First-principles data

| Compound | Space group | Case | Functional | GGA-PBEsol atomic volume [Å^3/atom] | PBEsol formation energy [eV/atom] | experimental value |
|---|---|---|---|---|---|---|
| PtGa | P213 | compare: structure | GGA-PBEsol | 14.73 | -0.664 | formation enthalpy = -115 kJ/mol (give or take 0.024, by direct synthesis calorimetry) |
| NiCu5Al6 | P-3m1 | compare: mixture | GGA-PBEsol | 12.65 | -0.264 | - |